We ran r2SCAN on half-Heusler YNiSb (at 300 K) and found that its lattice thermal conductivity is 9.1 W/(m K), its isotopically pure lattice thermal conductivity is 9.3 W/(m K), its lattice thermal conductivity in 100 nm grains is 6.7 W/(m K), its lattice thermal diffusivity is 4.9 mm²/s, its isochoric heat capacity is 1.87 MJ/(m³ K) and its heat capacity weighted anharmonic linewidth percent of frequency is 0.79. When it is measured, the thermal conductivity is 2.3 W/(m K) (300 K, lattice part). When Tb6OsI10 (space group P-1) (at 600 K) is calculated with r²SCAN+rVV10, the lattice thermal conductivity (a) is 0.47 W/(m K), the lattice thermal conductivity (b) is 0.39 W/(m K) and the lattice thermal conductivity (c) is 0.38 W/(m K). When AuRhSnS3 (space group Cmcm) (at 300 K) is calculated with r2SCAN (remark: metallic, and in good metals electrons carry most of the heat; the lattice part leaves out scattering by electrons, so may be too high), the lattice thermal conductivity (a) is 2.2 W/(m K), the lattice thermal conductivity (b) is 0.53 W/(m K) and the lattice thermal conductivity (c) is 1.6 W/(m K). When OsSbS (space group P21/c) (at 300 K) is calculated with r2SCAN, the lattice thermal conductivity (a) is 30 W/(m K), the lattice thermal conductivity (b) is 24 W/(m K) and the lattice thermal conductivity (c) is 30 W/(m K). We ran r²SCAN+rVV10 on beta-InSe (at 300 K) and found that its lattice thermal conductivity (a) is 12 W/(m K), its lattice thermal conductivity (b) is 12 W/(m K) and its lattice thermal conductivity (c) is 1.7 W/(m K). As measured, InSe (R3m) has a thermal conductivity of 8.5 W/(m K) (in the basal plane, 295 K, beam-offset time-domain thermoreflectance). As measured, InSe (γ, R3m) has a thermal conductivity of 0.76 W/(m K) (along c). We ran r²SCAN+rVV10 on In2GeS (space group I-42d) (at 300 K) and found that its lattice thermal conductivity (a) is 8.6 W/(m K), its lattice thermal conductivity (b) is 8.6 W/(m K) and its lattice thermal conductivity (c) is 8.0 W/(m K). We ran r²SCAN+rVV10 on ZnSnAs2 (space group R3m) (at 300 K) and found that its lattice thermal conductivity is 15 W/(m K), its isotopically pure lattice thermal conductivity is 16 W/(m K), its lattice thermal conductivity in 100 nm grains is 6.5 W/(m K), its lattice thermal diffusivity is 9.6 mm²/s, its isochoric heat capacity is 1.57 MJ/(m³ K) and its heat capacity weighted anharmonic linewidth percent of frequency is 1.2. Experiment gives ZnSnAs2 (chalcopyrite, I-42d) a thermal conductivity of 15 W/(m K) (300 K). We ran r²SCAN+rVV10 on BiSe2 (space group C2/m) (at 300 K) and found that its lattice thermal conductivity (a) is 1.1 W/(m K), its lattice thermal conductivity (b) is 2.3 W/(m K) and its lattice thermal conductivity (c) is 1.3 W/(m K).